* GaBPSb (P3m1): PET-OMAD-S (machine-learned potential) volume 18.9 Å³ per atom
* In2AlP2As (I-4m2): DFT-PBEsol volume 24.4 Å³ per atom
* CoCuIn₂ (Fm-3m): PET-OMat-S (machine-learned potential) volume 16.1 Å³ per atom
* CuAu-ordered Ga₀.₅Al₀.₅As (P-4m2): GFN1-xTB (tight binding) volume 22.8 Å³ per atom
* rock-salt PbTe, (001) biaxial strain, ε = +1.5%: DFT-PBEsol volume 34.4 Å³ per atom [experimental value: unstrained PbTe (Fm-3m): volume = 33.73 Å³/atom (diffraction)]
* Bi₂O₂Se (I4/mmm), (001) biaxial strain, ε = +0.75%: PET-OMAD-S (machine-learned potential) volume 18.5 Å³ per atom [experimental value: unstrained Bi2O2Se (I4/mmm): volume = 18.49 Å³/atom (diffraction)]
* α-TiAu: rev-vdW-DF2 volume 16.8 Å³ per atom [experimental value: TiAu (Pm-3m): volume = 17.23 Å³/atom (diffraction)]
* B20 PtAl (P2₁3), external pressure of 3 GPa: EAM (force field) volume 15.0 Å³ per atom
* NaNCO (R3m), external pressure of 2.5 GPa: PET-MAD-S 1.6 (machine-learned potential) volume 12.9 Å³ per atom [experimental value: NaNCO (R3m) at ambient pressure: volume = 13.93 Å³/atom (diffraction)]
* LiGaGe (P6₃mc): DFT-PBEsol volume 16.9 Å³ per atom [experimental value: volume = 17.07 Å³/atom (diffraction)]
* Heusler LiIrGa₂, external pressure of 3 GPa: DFT-PBEsol volume 13.3 Å³ per atom [experimental value: LiIrGa2 (Fm-3m) at ambient pressure: volume = 13.53 Å³/atom (diffraction)]
* Ta (Im-3m), +2% biaxial strain in the (001) plane: DFT-r2SCAN volume 18.4 Å³ per atom [experimental value: unstrained Ta (Im-3m): volume = 18.06 Å³/atom (diffraction)]
* BaGe (Cmcm): DFT-PBEsol volume 31.7 Å³ per atom [experimental value: volume = 32.45 Å³/atom (diffraction)]
* cubic HgF₂, -0.8% uniaxial deformation along [111]: DFT-r2SCAN volume 14.3 Å³ per atom [experimental value: unstrained HgF2 (Fm-3m): volume = 14.17 Å³/atom (diffraction)]
* MgHgSeTe (R3m): PET-OMAD-S (machine-learned potential) volume 30.5 Å³ per atom
* TiNb (Pm-3m): DFT-PBEsol volume 16.8 Å³ per atom
* wurtzite AlN (P6₃mc): rSCAN volume 10.3 Å³ per atom [experimental value: volume = 10.43 Å³/atom (diffraction)]
* CaAl₂C₂ (P-3m1): SevenNet-l3i5 (machine-learned potential) volume 13.2 Å³ per atom
* ordered ScSb₀.₅P₀.₅ (P4/mmm): DFT-PBEsol volume 21.4 Å³ per atom
* TaMoN₂ (P-6m2): DFT-r2SCAN volume 10.4 Å³ per atom
* IrRhAg₂ (P3m1): DFT (LDA) volume 14.8 Å³ per atom
* delafossite CuInO₂: BLYP volume 15.1 Å³ per atom [experimental value: volume = 13.60 Å³/atom (diffraction)]
* NaN3 (R-3m): DFT-PBEsol volume 14.6 Å³ per atom
* D022 TiAl₃: DFT (LDA) volume 15.0 Å³ per atom